First-principles data

We ran LDA on thortveitite-type In2Si2O7 (-0.8% uniaxial strain along [001]) and found that its calculated lowest direct band-gap energy E_dir is 2.794 eV.

When Sr2Nb2O7 (Cmc21) (-2.4% uniaxial strain along [001], other dimensions held) is calculated with HSE06, the calculated lowest direct band-gap energy E_dir is 4.238 eV. In experiments on unstrained Sr2Nb2O7 (layered perovskite, Cmc21), the band gap is 3.9 eV.

When CuAlTe2 (I-42d) (+3% biaxial strain in the (001) plane) is calculated with WC, the calculated lowest direct band-gap energy E_dir is 0.901 eV. Experimentally, unstrained CuAlTe2 (I-42d) has a band gap of 2.06 eV.

We ran HSE06 on Pb2ZnS2Se (Cmc21) (-1.5% biaxial strain in the (001) plane) and found that its calculated lowest direct band-gap energy E_dir is 2.241 eV.

When InSbSSe2 (P3m1) (+1% uniaxial strain along [11-20]) is calculated with M05-2X, the calculated lowest direct band-gap energy E_dir is 2.860 eV and the median energy of optical excitations is 5.880 eV.

When In5Ga3Se7S (P3m1) is calculated with HSE12s, the calculated lowest direct band-gap energy E_dir is 1.381 eV.

We ran B3PW91 on α-cristobalite GeO2 (P41212) and found that its calculated lowest direct band-gap energy E_dir is 5.573 eV. When GeO2 (rutile, P42/mnm) is measured, the band gap is 4.6 eV (single crystal, spectroscopic ellipsometry).

When As4Te5 (P21/m) is calculated with r²SCAN+D3(BJ), the calculated lowest direct band-gap energy E_dir is 0.984 eV.

When Mg2SnTe4 (I-42m) is calculated with GW (G0W0@PBE), the calculated lowest direct band-gap energy E_dir is 2.288 eV.

When Cu2GaAlSe4 (Aem2) (+2.4% biaxial strain in the (001) plane) is calculated with HSE06, the calculated lowest direct band-gap energy E_dir is 0.855 eV.

When CdB2O3F2 (P31m) is calculated with LDA (VWN), the calculated lowest direct band-gap energy E_dir is 2.947 eV.

We ran HSE06 on Mg2SiO4 (P-3m1) (-1.5% uniaxial strain along [1-100]) and found that its calculated lowest direct band-gap energy E_dir is 6.675 eV and its median energy of optical excitations is 14.40 eV. Experimentally, unstrained Mg2SiO4 (forsterite, Pnma) has a band gap of 8.7 eV (300 K, normal-incidence specular reflectance).

We ran DD-RSH-CAM on Mg8SeTe7 (Fmm2) (-1.5% biaxial strain in the (100) plane) and found that its calculated lowest direct band-gap energy E_dir is 3.530 eV.

We ran LAK on chalcopyrite CdSnAs2 (I-42d) (+2% uniaxial strain along [100]) and found that its calculated lowest direct band-gap energy E_dir is 0.222 eV. Experimentally, unstrained CdSnAs2 (I-42d) has a band gap of 0.26 eV.

When B7As3Sb4 (R3) is calculated with r2SCAN (remark: doubtful: the k-points may have missed a band edge, or a crossing of bands), the calculated lowest direct band-gap energy E_dir is 2.230 eV.

We ran DD-PBE0 on NaCoC4O4 (I-4m2) and found that its calculated lowest direct band-gap energy E_dir is 6.393 eV.

When BiN2F5 (Immm) (+3% biaxial strain in the (100) plane) is calculated with HSE06+D3, the calculated lowest direct band-gap energy E_dir is 4.691 eV, the E_strain is -0.548 meV atom⁻¹ and the mean in-plane stress σ∥ (positive = tensile) is 0.353 GPa.

When CaH2 (Fm-3m) (-0.5% biaxial strain in the (001) plane) is calculated with BLYP+D3, the calculated lowest direct band-gap energy E_dir is 2.918 eV.

When In3AsS3 (Cm) (-1.5% biaxial strain in the (010) plane) is calculated with LDA, the calculated lowest direct band-gap energy E_dir is 0.278 eV.

We ran PBE0 on BaSi7P10 (P1) (+0.8% biaxial strain in the (001) plane) and found that its calculated lowest direct band-gap energy E_dir is 2.162 eV.

When Ag6SeO6 (R-3) is calculated with HSE06, the calculated lowest direct band-gap energy E_dir is 1.468 eV.

When RbK5As2 (P3m1) is calculated with HSE06, the calculated lowest direct band-gap energy E_dir is 0.758 eV.

When Ba2Bi2O5 (P21/c) is calculated with r²SCAN+D4, the calculated lowest direct band-gap energy E_dir is 2.392 eV.

When ZnLuAlSe4 (I-4) (at 4 GPa) is calculated with HSE06, the calculated lowest direct band-gap energy E_dir is 2.791 eV and the median energy of optical excitations is 5.589 eV.

When GeH8 (I-4m2) (at 1 GPa) is calculated with evGW0@r²SCAN, the calculated lowest direct band-gap energy E_dir is 10.58 eV.

When C14H8S2 (P21/c) (at 2 GPa) is calculated with DD-RSH-CAM, the calculated lowest direct band-gap energy E_dir is 3.991 eV.

When AuTlBr4 (C2/m) is calculated with PBE0, the calculated lowest direct band-gap energy E_dir is 2.535 eV.

We ran PBEsol+D3 on C28H14Cl2N4 (P-1) (+2.25% biaxial strain in the (001) plane, other dimensions held) (remark: doubtful: the gap is so narrow that the bands may be crossed or inverted) and found that its calculated lowest direct band-gap energy E_dir is 0.159 eV.

When C13H10N4O5 (C2) (-1.5% biaxial strain in the (010) plane) is calculated with HSE06+D3, the calculated lowest direct band-gap energy E_dir is 3.032 eV, the E_strain is 0.779 meV atom⁻¹ and the mean in-plane stress σ∥ (positive = tensile) is -0.507 GPa.

When GaVO4 (Cmmm) is calculated with MS2, the calculated lowest direct band-gap energy E_dir is 0.812 eV.

We ran HSE06+D3(BJ) on C12H12N2Te2 (P-1) (-1.5% uniaxial strain along [001]) and found that its calculated lowest direct band-gap energy E_dir is 2.150 eV and its directionally averaged hole effective mass (harmonic mean) is 1.268 m_e.

We ran HSE06+D3 on C4H12Al2B12Cl12 (P21/c) (at 1 GPa) and found that its calculated lowest direct band-gap energy E_dir is 4.456 eV.